Relaxed structures from a DFT study of interstitial Mn in La2O3 (P-3m1)

They can include metastable forms and reference structures, such as a clean host or a free molecule. Learned potentials proposed many of the starting structures, and made any amorphous part.

A periodic cell (La24MnO36, atomic moments summing to 2.9 μB), relaxed in r2SCAN with forces of up to 0.21 eV/Å left:
61
Lattice="7.8705 0 -6.1266 -3.9353 6.8161 -6.1266 3.9353 6.8161 6.1266" pbc="T T T"
O 1.962 5.728 -8.267
O 5.868 5.698 -8.325
O 3.941 9.135 -8.314
La 3.906 4.523 -7.681
La 1.955 8.019 -7.661
La 5.889 7.976 -7.636
O 7.845 6.902 -6.152
O 5.834 3.412 -6.145
O -0.038 6.882 -6.124
O 3.98 6.857 -6.095
O 5.884 10.252 -6.134
La 1.947 5.846 -4.791
La 3.954 2.259 -4.67
La 7.874 9.085 -4.655
La 7.899 2.287 -4.614
La -1.919 5.663 -4.613
La 5.794 5.691 -4.592
La -0.045 9.125 -4.615
La 3.953 9.131 -4.628
La 5.909 12.529 -4.634
O 0.069 4.521 -4.067
O 5.918 1.154 -3.955
O 7.829 4.589 -4.016
O 1.966 8.027 -3.972
O 5.9 7.965 -3.962
O 7.861 11.38 -4.002
O 3.756 4.505 -3.903
O -1.983 7.939 -3.948
O 3.963 11.387 -3.935
Mn 1.768 3.709 -3.072
O 0.144 2.413 -2.25
O 3.939 2.293 -2.162
O 1.929 5.631 -2.159
O 5.886 5.697 -2.201
O 9.848 5.707 -2.186
O -0.023 9.114 -2.181
O 3.926 9.086 -2.174
O 7.913 9.082 -2.229
O 1.983 12.487 -2.158
La 1.942 7.924 -1.553
La 9.917 8.005 -1.553
La 1.989 1.11 -1.48
La 7.875 4.589 -1.527
La 5.933 7.992 -1.535
La 3.952 11.343 -1.52
La 0.005 11.371 -1.505
La 3.979 4.594 -1.423
La -0.121 4.649 -1.328
O 5.953 10.169 -0.169
O -0.02 0.076 -0.063
O 5.94 3.472 -0.02
O 3.917 6.805 -0.014
O 7.894 6.813 -0.019
O 1.947 10.205 -0.007
O 2.001 3.409 0.137
La 3.887 9.041 1.383
La 1.971 5.675 1.517
La 5.924 5.696 1.52
O 5.911 7.947 2.133
O 3.952 4.578 2.183
O 1.987 7.953 2.163

A periodic cell (La48MnO72, charge +2, atomic moments summing to 4.7 μB), relaxed in r2SCAN:
121
Lattice="-11.8058 -6.8161 0 0 -13.6322 0 -7.8705 0 12.2532" pbc="T T T"
O -11.793 -20.425 0.01
O -3.883 -13.634 0.002
O -5.871 -10.193 0.006
O -0.004 -6.798 0.003
O -5.916 -16.938 0.144
La -11.773 -18.191 1.502
La -5.902 -14.778 1.533
La -9.833 -14.73 1.515
La -7.872 -11.364 1.49
La -3.914 -11.367 1.502
La -11.789 -11.347 1.5
La -9.825 -7.97 1.481
La -1.94 -7.91 1.461
La -5.874 -8.067 1.599
La -7.858 -4.468 1.552
La -3.899 -4.467 1.567
La -1.931 -1.09 1.555
O -5.876 -5.723 2.012
O -11.784 -15.929 2.12
O -5.894 -12.482 2.148
O -7.893 -15.866 2.212
O -9.835 -12.479 2.159
O -1.93 -12.446 2.204
O -11.807 -9.083 2.168
O -7.857 -9.111 2.177
O -3.88 -9.113 2.176
O -9.805 -5.681 2.162
O -1.96 -5.619 2.152
O -3.89 -2.224 2.208
O -13.746 -14.679 3.869
O -7.878 -11.369 3.949
O -9.803 -7.985 3.919
O -5.901 -14.775 3.965
O -9.842 -14.736 3.951
O -11.788 -11.356 3.974
O -3.941 -11.37 3.994
O -5.885 -7.957 3.967
O -13.744 -7.896 4.002
O -7.804 -4.532 3.951
O -3.953 -4.52 3.964
O -11.736 -18.188 4.065
La -9.736 -5.754 4.539
La -13.765 -19.264 4.62
La -11.839 -15.852 4.552
La -7.88 -15.874 4.645
La -9.831 -12.49 4.627
La -5.929 -12.514 4.569
La -13.768 -12.447 4.6
La -11.787 -9.076 4.632
La -7.857 -9.112 4.634
La -3.847 -9.058 4.597
La -5.877 -5.695 4.624
La -3.912 -2.23 4.657
O -13.773 -16.842 5.914
O -15.705 -13.626 6.117
O -7.882 -13.643 6.144
O -3.998 -13.634 6.136
O -13.763 -10.189 6.12
O -11.65 -6.875 6.131
O -7.835 -6.814 6.101
O -11.818 -13.692 6.183
O -9.814 -10.207 6.157
O -5.918 -10.241 6.16
O -9.756 -3.355 6.163
O -5.886 -3.398 6.188
La -11.55 -4.612 7.219
La -15.885 -18.194 7.399
La -13.768 -14.697 7.58
La -7.881 -11.365 7.647
La -15.721 -11.319 7.646
La -11.802 -11.332 7.645
La -9.809 -7.965 7.639
La -5.868 -7.96 7.644
La -7.802 -4.523 7.646
La -5.903 -1.135 7.64
La -9.874 -14.786 7.654
La -13.746 -7.87 7.668
O -13.684 -5.449 7.882
O -11.987 -16.143 8.346
O -15.668 -15.965 8.277
O -13.764 -12.466 8.308
O -9.839 -12.505 8.292
O -5.866 -12.468 8.324
O -11.817 -9.063 8.31
O -7.838 -9.09 8.303
O -15.695 -9.044 8.308
O -5.869 -5.685 8.303
O -9.822 -5.647 8.294
O -7.879 -2.253 8.314
Mn -13.599 -17.491 9.132
O -15.361 -18.16 10.006
O -9.864 -14.769 10.049
O -17.687 -14.766 10.074
O -13.749 -14.785 10.1
O -11.794 -11.359 10.081
O -7.824 -11.364 10.09
O -15.732 -11.345 10.098
O -17.706 -7.925 10.078
O -9.812 -7.928 10.075
O -13.757 -7.844 10.091
O -7.875 -4.532 10.094
O -12.036 -4.575 10.204
La -17.623 -19.282 10.72
La -17.712 -12.486 10.742
La -13.763 -12.493 10.739
La -9.808 -12.473 10.741
La -15.737 -9.076 10.732
La -11.779 -9.089 10.74
La -7.863 -9.08 10.734
La -9.88 -5.65 10.71
La -7.861 -2.249 10.739
La -15.749 -15.855 10.794
La -11.743 -15.835 10.878
La -13.752 -5.868 11.282
O -17.581 -17.087 12.192
O -15.747 -13.651 12.241
O -17.7 -10.194 12.246
O -9.818 -10.236 12.207
O -11.724 -6.888 12.238
O -15.8 -6.84 12.203
O -9.883 -3.373 12.215

A periodic cell (La24MnO36, charge +2, atomic moments summing to 4.7 μB), relaxed in r2SCAN with forces of up to 0.14 eV/Å left:
61
Lattice="7.8705 0 -6.1266 -3.9353 6.8161 -6.1266 3.9353 6.8161 6.1266" pbc="T T T"
O 2.019 5.699 -8.282
O 3.777 9.167 -8.295
O 6.104 5.802 -8.207
La 3.983 4.558 -7.627
La 1.878 7.971 -7.62
La 5.585 8.143 -7.465
O 5.915 3.384 -6.158
O 3.914 6.873 -6.159
O 5.854 10.238 -6.168
O 2.066 3.46 -6.096
O 0.001 6.82 -6.088
O 7.869 13.537 -6.086
La 7.835 2.231 -4.561
La 3.918 2.309 -4.601
La -1.956 5.685 -4.592
La 1.96 5.69 -4.595
La 5.896 5.708 -4.618
La -0.002 9.076 -4.592
La 3.918 9.138 -4.561
La 7.906 9.078 -4.619
La 5.941 12.495 -4.597
O 5.859 1.12 -3.956
O 7.844 4.55 -3.994
O 5.922 7.974 -4.007
O 3.945 11.403 -3.95
O 0.011 4.497 -3.89
O 3.9 4.598 -3.912
O -2.015 7.966 -3.882
O 2.005 7.986 -3.883
O 7.934 11.363 -3.916
O 0.013 2.103 -2.166
O 3.894 2.31 -2.156
O 9.834 5.634 -2.192
O 5.863 5.715 -2.196
O 7.921 9.111 -2.197
O 4.084 9.185 -2.167
O 1.77 5.796 -2.093
Mn 0 6.822 -2.084
O 0 8.862 -2.077
O 1.958 12.444 -2.147
La 1.998 1.055 -1.49
La 3.904 4.582 -1.5
La 7.812 4.628 -1.503
La 9.803 7.86 -1.503
La 6.008 7.967 -1.51
La -0.012 11.313 -1.5
La 3.994 11.428 -1.49
La 0.001 4.186 -1.34
La 2.286 8.132 -1.338
O 7.875 6.819 -0.105
O 1.927 3.368 -0.027
O 5.812 3.467 0.033
O 0.021 6.814 -0.009
O 3.959 6.838 -0.034
O 2.029 10.207 -0.028
La 5.882 5.647 1.532
La 1.945 5.662 1.508
La 3.991 9.079 1.566
O 1.98 7.931 2.134
O 3.909 4.485 2.218
O 5.941 7.923 2.172

A periodic cell (La24MnO36, charge +4, atomic moments summing to 2.8 μB), relaxed in r2SCAN with forces of up to 0.24 eV/Å left:
61
Lattice="7.8705 0 -6.1266 -3.9353 6.8161 -6.1266 3.9353 6.8161 6.1266" pbc="T T T"
O 4.52 4.862 -9.755
Mn 5.906 5.716 -9.131
O 2.051 5.563 -8.434
O 4.05 9.123 -8.163
La 1.977 7.904 -7.608
O 5.881 5.691 -7.331
La 3.7 4.534 -7.247
La 5.974 8.187 -7.213
O 0.018 6.836 -6.21
O 1.686 3.63 -6.111
O 1.823 10.109 -6.095
O 6.196 10.364 -6.113
O 6.094 3.106 -5.991
O 3.553 6.822 -5.981
La -1.992 5.69 -5.715
La -0.047 9.042 -4.697
La 5.925 12.518 -4.708
La 4.065 2.2 -4.64
La 5.888 5.697 -4.595
La 3.762 9.016 -4.629
La 7.9 2.168 -4.488
La 1.837 5.702 -4.488
La 7.927 9.201 -4.479
O 3.91 4.539 -4.057
O 7.871 4.548 -4.056
O 5.877 7.99 -4.057
O 3.925 11.338 -4.117
O 5.965 1.079 -3.872
O 1.843 7.928 -3.865
O -0.552 4.941 -3.695
O -1.996 7.321 -3.719
O 3.967 2.285 -2.266
O 0.044 2.439 -2.31
O 9.79 5.733 -2.263
O -0.184 9.073 -2.292
O 3.886 9.057 -2.251
O 1.945 12.506 -2.176
O 5.885 5.694 -2.136
O 1.918 5.569 -2.025
O 7.763 9.189 -2.031
La 1.966 1.264 -1.767
La -0.129 11.322 -1.762
La 4.019 11.308 -1.758
La 3.96 4.492 -1.545
La 7.879 4.617 -1.549
La 1.877 7.964 -1.478
La 5.807 7.96 -1.546
La 9.859 8.02 -1.486
La 0.126 4.365 -1.103
O 11.757 6.847 -0.063
O 1.916 10.201 -0.053
O 1.899 3.092 0.01
O 8.031 6.774 0.04
O 3.878 6.996 0.044
O 0.139 7.149 0.147
La 5.88 5.688 1.414
La 3.889 9.136 1.416
La 1.95 5.857 1.495
O 3.879 4.553 2.004
O 5.909 7.989 2.003
O 1.968 8.067 2.249

A periodic cell (La24MnO36, charge +2, atomic moments summing to 4.6 μB), relaxed in r2SCAN:
61
Lattice="7.8705 0 -6.1266 -3.9353 6.8161 -6.1266 3.9353 6.8161 6.1266" pbc="T T T"
O 2.002 5.659 -8.29
O 3.982 9.055 -8.287
O 6.148 5.607 -7.964
La 4.02 4.547 -7.731
La 1.896 7.981 -7.665
La 5.845 7.969 -7.421
O 0.027 7.035 -6.347
O 5.853 10.209 -6.156
O 7.762 0.109 -6.094
O 5.869 3.244 -6.106
O 2.048 3.448 -6.141
O 3.959 6.818 -6.113
O 7.952 6.928 -5.927
La -2.205 5.584 -5.249
La 2.077 5.688 -4.828
La 3.945 2.299 -4.682
La -0.007 9.063 -4.698
La 5.896 5.72 -4.567
La 3.906 9.095 -4.565
La 7.895 9.056 -4.588
La 5.849 12.497 -4.622
La 7.925 2.08 -4.48
O -0.146 4.764 -4.43
O 7.879 4.452 -4.146
O 1.966 7.933 -3.993
O 7.915 11.416 -4.017
O 5.895 1.112 -3.933
O 3.907 4.62 -3.95
O -1.793 7.554 -3.876
O 5.864 7.968 -3.939
O 3.884 11.378 -3.921
Mn -0.313 6.265 -3.093
O 3.924 2.352 -2.3
O 1.509 5.678 -2.292
O 0.023 2.422 -2.184
O 5.903 5.685 -2.192
O 9.787 5.667 -2.189
O -0.072 8.99 -2.213
O 7.869 9.09 -2.169
O 3.932 9.107 -2.128
O 1.901 12.465 -1.989
La 2.018 1.196 -1.632
La -0.112 11.227 -1.628
La 7.836 4.537 -1.516
La 3.891 4.585 -1.549
La 1.96 7.959 -1.479
La 5.906 7.973 -1.496
La 9.86 7.962 -1.489
La 3.985 11.374 -1.529
La 0.022 4.323 -0.884
O 5.832 3.461 -0.063
O 3.797 6.714 -0.11
O 2.07 3.251 -0.021
O 7.853 6.762 0.01
O 1.821 10.077 -0.027
La 5.874 5.666 1.495
La 3.91 9.217 1.542
La 1.985 5.771 1.557
O 5.845 7.943 2.086
O 3.922 4.517 2.161
O 2.045 7.995 2.234

A periodic cell (La24MnO36, charge +5, net moment 4 μB), relaxed in HSE06:
61
Lattice="7.8705 0 -6.1266 -3.9353 6.8161 -6.1266 3.9353 6.8161 6.1266" pbc="T T T"
Mn 3.94 6.797 -9.345
O 2.466 5.949 -8.373
O 5.378 5.955 -8.369
O 3.962 8.492 -8.375
La 1.924 7.984 -7.253
La 3.91 4.492 -7.183
La 5.944 7.955 -7.192
O 5.903 3.447 -6.15
O 1.879 3.526 -6.197
O 7.771 6.648 -6.204
O 2.121 10.197 -6.205
O 0.055 6.79 -6.14
O 5.86 10.203 -6.147
O 3.917 6.815 -5.773
La -1.78 5.531 -5.062
La 7.872 2.492 -5.012
La 5.685 12.409 -5.027
La 4.084 2.152 -4.505
La 2.002 5.658 -4.47
La 5.89 5.732 -4.462
La -0.191 8.982 -4.508
La 3.867 9.046 -4.473
La 7.868 9.305 -4.498
O 6.399 0.85 -4.181
O -2.505 7.608 -4.244
O 7.856 11.965 -4.237
O 3.956 4.432 -3.941
O -0.073 4.55 -3.926
O 7.873 4.481 -3.903
O 1.849 7.972 -3.908
O 5.969 8.029 -3.935
O 3.963 11.397 -3.925
O 4.071 2.187 -2.189
O -0.174 8.976 -2.186
O 7.847 9.276 -2.18
O -0.015 2.299 -2.137
O 1.951 5.635 -2.101
O 5.918 5.688 -2.094
O 9.799 5.66 -2.125
O 3.897 9.102 -2.101
O 1.999 12.464 -2.106
La 2.01 1.174 -1.618
La 7.823 4.399 -1.604
La -0.127 4.645 -1.619
La 9.751 7.989 -1.625
La -0.011 11.269 -1.62
La 4.09 11.389 -1.625
La 3.936 4.509 -1.467
La 1.919 7.942 -1.463
La 5.907 7.981 -1.467
O 2.043 3.304 0.033
O 7.889 6.935 0.02
O 1.826 10.168 0.028
O 3.917 6.805 0.093
La 1.965 5.702 1.518
La 5.856 5.666 1.521
La 3.939 9.052 1.514
O 3.928 4.453 2.144
O 1.875 7.984 2.141
O 5.955 7.976 2.145
O 3.9 6.82 5.789

A periodic cell (La24MnO36, charge +4, net moment 3 μB), relaxed in HSE06:
61
Lattice="7.8705 0 -6.1266 -3.9353 6.8161 -6.1266 3.9353 6.8161 6.1266" pbc="T T T"
O 2.056 5.662 -8.403
O 4.054 9.034 -8.229
O 6.342 5.889 -8.1
La 4.107 4.637 -7.801
La 1.924 7.954 -7.756
La 5.787 8.039 -7.097
O 0.088 6.93 -6.485
O 5.824 3.519 -6.201
O 3.987 6.676 -6.189
O 5.997 10.264 -6.209
O 7.83 0.177 -6.097
O 1.846 3.525 -6.049
O 7.995 6.863 -5.751
La -2.176 5.59 -5.336
La 2.092 5.686 -4.868
La 0.047 9.102 -4.889
La 3.943 2.327 -4.676
La 5.91 12.528 -4.676
La 5.937 5.67 -4.509
La 3.841 9.118 -4.51
La 7.936 9.065 -4.522
La 8.047 2.083 -4.43
O -0.22 5.097 -4.139
O -1.654 7.495 -4.052
O 1.9 7.91 -4.08
O 5.948 1.195 -4.011
O 7.924 4.417 -4.036
O 5.839 7.998 -4.041
O 3.901 11.4 -4.006
O 7.996 11.446 -4.037
O 3.879 4.638 -3.878
Mn -0.317 6.604 -3.05
O 3.941 2.328 -2.305
O 1.266 5.901 -2.292
O -0.127 8.421 -2.279
O 0.044 2.474 -2.177
O 5.95 5.711 -2.165
O 3.935 9.114 -2.182
O 9.874 5.689 -2.137
O 7.853 9.145 -2.136
O 1.866 12.45 -2.046
La 2.005 1.193 -1.665
La -0.095 11.163 -1.68
La 4.028 11.428 -1.625
La 3.979 4.563 -1.534
La 7.885 4.558 -1.513
La 5.925 7.989 -1.516
La 9.884 8.003 -1.464
La 2.052 7.965 -1.375
La 0.063 4.374 -0.911
O 5.798 3.473 -0.093
O 3.77 6.659 -0.132
O 1.846 10.065 -0.057
O 2.064 3.278 -0.047
O 7.864 6.839 -0.008
La 5.87 5.704 1.497
La 1.99 5.796 1.61
La 3.936 9.327 1.615
O 5.819 7.983 2.072
O 3.939 4.416 2.181
O 2.096 8.037 2.279

A periodic cell (La24MnO36, charge +3, net moment 4 μB), relaxed in HSE06:
61
Lattice="7.8705 0 -6.1266 -3.9353 6.8161 -6.1266 3.9353 6.8161 6.1266" pbc="T T T"
O 2.042 5.667 -8.38
O 4.011 9.065 -8.268
O 6.182 5.783 -7.884
La 4.085 4.629 -7.769
La 1.928 7.961 -7.725
La 5.76 8 -7.223
O 0.085 6.962 -6.403
O 3.903 6.781 -6.17
O 5.991 10.236 -6.21
O 7.801 0.168 -6.092
O 5.895 3.346 -6.112
O 1.874 3.534 -6.046
O 8.054 6.89 -5.794
La -2.185 5.599 -5.303
La 2.062 5.723 -4.82
La 0.044 9.08 -4.837
La 3.951 2.327 -4.679
La 5.907 12.522 -4.66
La 5.942 5.682 -4.552
La 7.945 9.055 -4.551
La 7.975 2.114 -4.481
La 3.905 9.128 -4.543
O 7.92 4.456 -4.05
O -0.247 5.012 -4.138
O 2.001 7.994 -4.08
O 5.923 1.156 -3.978
O -1.747 7.505 -3.982
O 5.877 7.976 -4.024
O 3.9 11.415 -3.989
O 7.973 11.437 -4.028
O 3.898 4.64 -3.92
Mn -0.316 6.604 -3.058
O 3.935 2.33 -2.307
O 1.341 5.891 -2.333
O -0.09 8.518 -2.312
O 0.054 2.457 -2.185
O 5.947 5.709 -2.205
O 9.877 5.673 -2.154
O 3.983 9.131 -2.175
O 7.872 9.134 -2.141
O 1.872 12.458 -2.021
La 2.006 1.203 -1.659
La -0.094 11.141 -1.674
La 4.025 11.419 -1.605
La 3.975 4.564 -1.545
La 7.877 4.571 -1.534
La 5.943 7.975 -1.522
La 9.891 7.99 -1.475
La 2.068 7.972 -1.429
La 0.031 4.393 -0.968
O 5.786 3.512 -0.111
O 3.803 6.659 -0.147
O 1.855 10.074 -0.071
O 2.077 3.295 -0.05
O 7.855 6.815 -0.028
La 5.87 5.697 1.498
La 2.003 5.792 1.583
La 3.942 9.331 1.6
O 5.827 7.976 2.076
O 3.951 4.424 2.182
O 2.108 8.032 2.264

A periodic cell (La24MnO36, charge +2, net moment 5 μB), relaxed in HSE06:
61
Lattice="7.8705 0 -6.1266 -3.9353 6.8161 -6.1266 3.9353 6.8161 6.1266" pbc="T T T"
O 6.015 5.59 -8.302
O 3.945 9.139 -8.318
O 1.972 5.754 -8.107
La 3.964 4.465 -7.757
La 1.902 8.123 -7.766
La 5.897 7.93 -7.621
O 5.722 3.402 -6.151
O -0.051 7.02 -6.153
O 4.078 6.858 -6.088
O 7.739 6.926 -6.111
O 5.86 10.267 -6.117
La 2.005 5.942 -5.243
La 3.925 2.29 -4.7
La 7.893 9.067 -4.676
La 7.944 2.209 -4.565
La -1.841 5.63 -4.566
La -0.044 9.083 -4.584
La 3.958 9.135 -4.615
La 5.907 12.523 -4.62
La 5.712 5.739 -4.481
O 0.267 4.555 -4.438
O 7.788 4.582 -4.151
O 5.888 1.156 -3.966
O 1.989 7.891 -4.018
O 7.891 11.414 -4.029
O 3.519 4.594 -3.89
O -1.968 7.86 -3.89
O 5.886 7.977 -3.933
O 3.975 11.396 -3.921
Mn 1.656 3.949 -3.096
O 0.226 2.662 -2.282
O 7.944 9.055 -2.299
O 3.876 2.39 -2.216
O 5.858 5.664 -2.168
O 9.84 5.674 -2.193
O 0 9.087 -2.172
O 3.898 9.067 -2.167
O 1.985 12.489 -2.132
O 1.791 5.498 -1.826
La 1.924 7.874 -1.611
La 9.894 7.965 -1.554
La 1.974 1.135 -1.48
La 7.88 4.576 -1.524
La 5.963 8.004 -1.545
La 0.014 11.344 -1.505
La 3.919 11.304 -1.539
La 3.991 4.596 -1.305
La -0.205 4.638 -0.89
O 6.086 10.081 -0.225
O -0.025 0.18 -0.113
O 7.956 6.85 -0.059
O 5.91 3.468 -0.037
O 3.925 6.794 0.021
O 1.959 10.132 -0.013
O 2.028 3.276 0.204
La 3.876 8.985 1.305
La 2.008 5.66 1.57
La 5.926 5.712 1.571
O 5.889 7.976 2.134
O 3.974 4.569 2.188
O 2.044 7.931 2.18

A periodic cell (La24MnO36, charge +1, net moment 4 μB), relaxed in HSE06:
61
Lattice="7.8705 0 -6.1266 -3.9353 6.8161 -6.1266 3.9353 6.8161 6.1266" pbc="T T T"
O 2.021 5.644 -8.359
O 3.932 9.12 -8.301
O 6.051 5.747 -7.768
La 3.999 4.583 -7.705
La 1.95 7.929 -7.662
La 5.812 8.118 -7.424
O 0.032 6.848 -6.277
O 5.9 10.289 -6.215
O 5.987 3.227 -6.129
O 1.896 3.479 -6.126
O 3.805 6.911 -6.135
La -2.161 5.558 -5.265
La 3.991 2.276 -4.674
La 2.008 5.66 -4.66
La 5.957 5.704 -4.686
La -0.034 9.103 -4.685
La 7.892 2.186 -4.569
La 3.842 9.079 -4.601
La 7.931 9.073 -4.582
La 5.901 12.478 -4.648
O 7.891 4.523 -4.079
O 3.99 4.57 -4.056
O 5.881 7.981 -4.06
O 5.907 1.098 -3.956
O 1.897 7.931 -3.969
O 3.92 11.365 -3.98
O 7.977 11.418 -3.992
O -0.091 4.663 -3.919
O -1.939 7.775 -3.913
Mn -0.743 6.374 -3.196
O 3.968 2.321 -2.26
O 5.927 5.722 -2.259
O 0.067 2.278 -2.205
O 1.99 5.608 -2.151
O 9.806 5.692 -2.249
O -0.084 9.077 -2.218
O 3.914 9.07 -2.212
O 7.856 9.12 -2.16
O 1.944 12.466 -2.086
La -0.099 11.314 -1.663
La 2.051 1.169 -1.631
La 3.995 4.567 -1.58
La 7.856 4.592 -1.57
La 5.886 7.964 -1.558
La 4.012 11.343 -1.605
La 1.908 7.929 -1.534
La 9.867 7.966 -1.506
La 0.129 4.369 -1.299
O 1.991 3.258 -0.034
O 5.865 3.443 -0.014
O 3.982 6.829 -0.016
O 7.873 6.777 -0.039
O 11.698 6.812 -0.026
O 1.954 10.12 -0.018
O 0.205 6.97 0.179
La 5.895 5.696 1.474
La 1.98 5.78 1.49
La 3.955 9.155 1.505
O 3.929 4.542 2.114
O 5.936 7.96 2.116
O 2.038 8.008 2.226

A periodic cell (La24MnO36, net moment 3 μB), relaxed in HSE06:
61
Lattice="7.8705 0 -6.1266 -3.9353 6.8161 -6.1266 3.9353 6.8161 6.1266" pbc="T T T"
Mn 3.939 6.818 -9.21
O 2.03 5.706 -8.317
O 5.817 5.742 -8.317
O 3.937 8.989 -8.305
La 3.935 4.468 -7.559
La 1.893 7.977 -7.568
La 5.985 8.002 -7.565
O 5.903 3.407 -6.144
O 0.001 6.815 -6.144
O 5.904 10.223 -6.144
O 3.923 6.8 -5.983
La 7.872 2.346 -4.733
La -1.892 5.653 -4.723
La 5.824 12.444 -4.723
La 3.979 2.219 -4.605
La 2 5.687 -4.606
La 5.875 5.696 -4.606
La 3.927 9.046 -4.61
La -0.053 9.08 -4.603
La 7.896 9.153 -4.602
O 5.991 1.071 -3.973
O 0.021 4.548 -3.96
O 3.938 4.507 -3.968
O 7.859 4.558 -3.962
O -2.031 7.922 -3.973
O 1.941 7.962 -3.967
O 5.934 7.966 -3.979
O 3.917 11.329 -3.973
O 7.871 11.457 -3.983
O -0.002 2.305 -2.194
O 3.915 2.266 -2.204
O 1.972 5.687 -2.185
O 5.894 5.676 -2.184
O 9.809 5.664 -2.186
O 0.02 9.115 -2.191
O 3.946 9.074 -2.189
O 7.884 9.071 -2.202
O 1.996 12.483 -2.196
La 1.936 1.125 -1.557
La 7.848 4.476 -1.562
La -0.043 4.594 -1.558
La 9.867 7.933 -1.558
La 0.008 11.4 -1.553
La 3.99 11.364 -1.56
La 3.923 4.535 -1.527
La 5.914 7.941 -1.528
La 1.977 7.957 -1.525
O 0.023 6.804 -0.053
O 1.984 3.425 0.003
O 5.889 3.417 -0.046
O 3.937 6.815 -0.017
O 7.849 6.824 0.016
O 1.982 10.212 0.008
O 5.889 10.203 -0.039
La 1.958 5.687 1.492
La 5.895 5.672 1.488
La 3.949 9.095 1.491
O 5.9 7.942 2.149
O 1.977 7.952 2.148
O 3.926 4.555 2.152
O 3.947 6.828 5.946

A periodic cell (La24MnO36, charge -1, net moment 2 μB), relaxed in HSE06:
61
Lattice="7.8705 0 -6.1266 -3.9353 6.8161 -6.1266 3.9353 6.8161 6.1266" pbc="T T T"
O 1.936 5.643 -8.27
O 5.811 5.64 -8.284
O 3.908 9.027 -8.267
La 3.893 4.498 -7.638
La 1.952 7.915 -7.596
La 5.856 7.907 -7.605
O 7.601 6.717 -6.152
O 2.001 10.215 -6.157
O 5.842 3.342 -6.112
O 1.972 3.458 -6.051
O -0.009 6.849 -6.14
O 3.89 6.787 -6.082
O 5.84 10.183 -6.053
La 7.819 2.164 -4.609
La 4.008 2.264 -4.609
La -2.041 5.663 -4.602
La 2.015 5.731 -4.589
La 5.873 5.669 -4.629
La -0.023 9.02 -4.588
La 3.944 9.112 -4.589
La 7.843 9.075 -4.633
La 5.847 12.464 -4.61
O 1.968 7.975 -3.957
O 5.896 7.956 -3.952
O 5.894 1.072 -3.901
O 7.731 4.389 -3.916
O 3.915 4.531 -3.939
O -0.02 4.745 -3.868
O -1.996 7.922 -3.929
O 7.805 11.328 -3.948
O 3.905 11.362 -3.91
O 5.95 5.662 -2.269
O 1.985 5.703 -2.165
O 3.938 9.095 -2.18
O 7.911 9.064 -2.208
O 3.973 2.266 -2.124
O 0.03 2.376 -2.069
O 9.76 5.593 -2.082
O -0.04 9.042 -2.087
O 1.953 12.535 -2.114
La 9.879 7.912 -1.585
La 1.999 1.155 -1.48
La 3.974 4.538 -1.523
La 7.772 4.473 -1.451
La 5.938 7.912 -1.539
La 1.938 7.991 -1.52
La 0.007 11.353 -1.466
La 3.896 11.359 -1.483
La -0.032 4.658 -1.446
O 4.451 6.535 -0.229
O 7.89 6.844 0.014
O 11.748 6.821 0.03
O 1.868 10.457 -0.02
O 1.989 3.353 0.117
Mn 3.148 7.264 0.805
La 5.854 5.719 1.609
La 1.875 5.297 1.677
La 4.196 9.361 1.673
O 1.938 7.957 2.097
O 3.978 4.379 2.26
O 6.034 8.02 2.252

A periodic cell (La24MnO36, charge -2, net moment 1 μB), relaxed in HSE06:
61
Lattice="7.8705 0 -6.1266 -3.9353 6.8161 -6.1266 3.9353 6.8161 6.1266" pbc="T T T"
O 1.938 5.689 -8.325
O 5.858 5.675 -8.289
O 3.904 9.023 -8.288
La 3.889 4.565 -7.638
La 1.929 7.919 -7.609
La 5.878 7.921 -7.62
O 3.923 6.747 -6.162
O 7.77 0.054 -6.122
O 5.854 3.38 -6.123
O 2.005 3.459 -6.075
O 7.764 6.576 -6.065
O -0.032 6.865 -6.139
O 5.637 10.245 -6.088
La 7.855 2.218 -4.598
La 3.927 2.273 -4.627
La 1.947 5.588 -4.62
La 5.881 5.637 -4.617
La -1.98 5.667 -4.605
La 3.92 9.108 -4.627
La 7.786 9.076 -4.59
La 5.87 12.49 -4.625
La 0.009 9.1 -4.525
O 1.974 7.876 -4.052
O 5.879 7.901 -3.995
O 3.876 11.394 -4.008
O 5.874 1.118 -3.942
O 3.935 4.519 -3.928
O 7.825 4.461 -3.945
O -1.967 7.968 -3.922
O 7.817 11.352 -3.912
O 0.032 4.599 -3.812
O -0.044 2.261 -2.159
O 3.942 2.27 -2.178
O 5.888 5.656 -2.157
O 9.631 5.754 -2.233
O 4.071 9.083 -2.236
O 1.95 12.667 -2.237
O 1.998 5.54 -2.143
O -0.052 9.053 -2.105
O 7.826 9.098 -2.133
La 2.132 7.788 -1.627
La 3.859 11.381 -1.598
La -0.131 11.59 -1.626
La 1.966 1.203 -1.504
La -0.034 4.534 -1.483
La 3.961 4.492 -1.473
La 7.824 4.476 -1.498
La 5.903 7.919 -1.511
La 9.79 7.994 -1.515
Mn 1.198 9.858 -0.775
O 3.983 6.856 -0.06
O 1.927 3.341 0.007
O 5.87 3.369 -0.032
O 7.825 6.845 0.042
O 2.572 10.584 0.268
La 1.833 5.71 1.483
La 5.867 5.744 1.515
La 3.908 9.115 1.525
O 3.845 4.614 2.024
O 1.915 7.97 2.193
O 5.905 8.012 2.155
